According to GGA-PBEsol, Mn2Ni4HgSi in R-3m, No. 166 has a volume per atom of 12.2 Å³/atom.

According to GGA-PBEsol, Mg3SeTe2 in P3m1 (+1% biaxial strain in the (0001) plane) has a volume per atom of 31.2 Å³/atom.

At the GGA-PBEsol level, Sr2SnRuO6 in I4/m, No. 87 shows a volume per atom of 12.6 Å³/atom.

According to GGA-PBEsol, K2CdSe2O6 in R-3m, No. 166 (+1% isotropic strain within the (0001) plane) has a volume per atom of 16.4 Å³/atom. Experiment gives unstrained K2CdSe2O6 (R-3m) a volume of 16.14 Å³/atom (298 K, diffraction).

At the revPBE level, ordered SnS0.5Se0.5 in Imma, No. 74 shows a volume per atom of 27.0 Å³/atom.

At the MACE-MPA-0 (machine-learned potential) level, Co2ZnGe in Fm-3m, No. 225 shows a volume per atom of 11.9 Å³/atom.

At the SevenNet-l3i5 (machine-learned potential) level, BaSrZr2O6 in Imm2, No. 44 (-1.2% strain applied along the [001] axis) shows a volume per atom of 14.8 Å³/atom.

At the GGA-PBE level, RbCuInN2 in P-4m2, No. 115 shows a volume per atom of 20.4 Å³/atom.

At the MACE-MPA-0 (machine-learned potential) level, Ba3Ti2SnO9 in Pmm2, No. 25 shows a volume per atom of 13.8 Å³/atom.

At the r²SCAN level, TlBiS2 in R-3m shows a volume per atom of 27.3 Å³/atom. Experimentally, it has a volume of 26.59 Å³/atom (295 K, diffraction).

According to GGA-PBE, ordered Hf0.5Ti0.5N in P-6m2, No. 187 has a volume per atom of 10.8 Å³/atom.

At the GGA-PBEsol level, ScZnAlC2 in P-4m2, No. 115 (12 GPa) shows a volume per atom of 12.2 Å³/atom.